| Compound | Symmetry | Case | Method | Remark | Result | experiment |
|---|---|---|---|---|---|---|
| As2C2Ca | #2 | without spin polarization | r2SCAN | - | ρ_calc 3.74 g cm⁻³; cohesive energy 5.07 eV atom⁻¹; DOS at the Fermi level 0.133 per eV per atom | - |
| CoIn2Lu | #139 | without spin polarization | r2SCAN | - | V/N 20 Å³ per atom | - |
| LiReO4 | F-43m | - | HSE06 | - | calculated smallest valence-to-conduction band separation at the same k-point 6.03 eV | - |
| Au4Cu2La | #7 | - | r2SCAN | - | V/N 18 Å³ per atom | - |
| N4NaTaW | #20 | - | r2SCAN | - | ΔEf -0.8 eV atom⁻¹ | - |
| Hf2O6Pd | #163 | - | r2SCAN | - | total magnetic moment per atom 0.0 μB/atom | - |
| AgO5SmU | #14 | - | r²SCAN+rVV10 | 4f levels left out | calculated smallest valence-to-conduction band separation at the same k-point 1.58 eV | - |
| Al2Co2Ni | #107 | - | PBEsol | - | ρ_calc 6.84 g cm⁻³; formation energy with respect to competing phases 111 meV/atom; DOS at the Fermi level 1.10 per eV per atom | - |
| CaGeO6SrTi | #7 | - | HSE06 | - | calculated smallest valence-to-conduction band separation at the same k-point 4.64 eV; calculated Eg (with SOC) 4.63 eV | - |
| AgC2Sb | P1 | - | r²SCAN+rVV10 | - | ΔEf 0.0 eV atom⁻¹ | - |
| H4NdPd3 | #194 | - | PET-OMat, harmonic, on a structure that the potential relaxed and DFT didn't | - | lowest Γ-point optical phonon frequency from a machine-learned potential (negative if imaginary) 82 cm-1; MLIP highest zone-center phonon frequency without the non-analytical correction 1147 cm-1; lowest cell-doubling zone-boundary phonon frequency (MLIP, imaginary modes shown as negative) -24 cm-1; highest phonon frequency from a machine-learned interatomic potential 1147 cm-1 | - |
| AlF6Li3 | #165 | - | r²SCAN0 | - | V/N 9 Å³ per atom | - |
| trirutile O6Ta2V | - | start: r²SCAN+U | G₀W₀@r²SCAN+U | - | G0W0(r2SCAN+U) quasiparticle gap 1.03 eV; smallest direct QP gap between same-spin bands from one-shot GW on r2SCAN+U 1.03 eV; CBM exchange splitting (G0W0, r²SCAN+U starting point) 0.00 eV; valence band edge spin splitting (G0W0 on r2SCAN+U) 0.00 eV | - |
| HoIr3B | Pm-3m | - | r2SCAN | 4f moments left out | total magnetic moment per atom 0.0 μB/atom | - |
| NbVSe4 | P-6m2 | - | r²SCAN+rVV10 | - | ΔEf -0.9 eV atom⁻¹ | - |
| As4CsSr4Y | #9 | - | r2SCAN | - | ΔEf -1.3 eV atom⁻¹ | - |
| Cu2MgO4 | #74 | - | r²SCAN+U | - | site magnetic moment (max.) 0.99 μ_B; volume magnetization μ0M 0.66 T; magnitude of the spin polarisation P at the Fermi energy 21 %; FM stabilisation energy against the most favourable competing order 23 meV per magnetic atom | - |
| O3TlW | #88 | - | r²SCAN+U | - | site magnetic moment (max.) 0.43 μ_B; volume magnetization μ0M 0.14 T; magnitude of the spin polarisation P at the Fermi energy 72 %; FM stabilisation energy against the most favourable competing order 25 meV per magnetic atom | - |
| Al2KO6Sb | #10 | - | r2SCAN | - | ρ_calc 3.86 g cm⁻³; formation energy with respect to competing phases 66 meV/atom; cohesive energy 5.24 eV atom⁻¹ | - |
| Ag2NbO3 | #148 | - | r2SCAN | - | ρ_calc 6.74 g cm⁻³; formation energy with respect to competing phases 15 meV/atom; cohesive energy 5.18 eV atom⁻¹; DOS at the Fermi level 0.04 per eV per atom | - |
| CuNi2O5Pt | #63 | - | r²SCAN+U | the magnetic order is undecided | site magnetic moment (max.) 1.64 μ_B; volume magnetization μ0M 0.00 T; magnitude of the spin polarisation P at the Fermi energy 0.00 %; FM stabilisation energy against the most favourable competing order -36 meV per magnetic atom | - |
| CuSe | #129 | - | r²SCAN+rVV10 | - | calculated Eg 0.0 eV | - |
| FeSi | C2/m | - | r2SCAN | - | calculated Eg 0.0 eV | FeSi (P213): band gap 0.06 eV (electrical transport) |
| CaCuO2 | #65 | - | r²SCAN+U+rVV10 | - | ρ_calc 4.85 g cm⁻³; formation energy with respect to competing phases 55 meV/atom | - |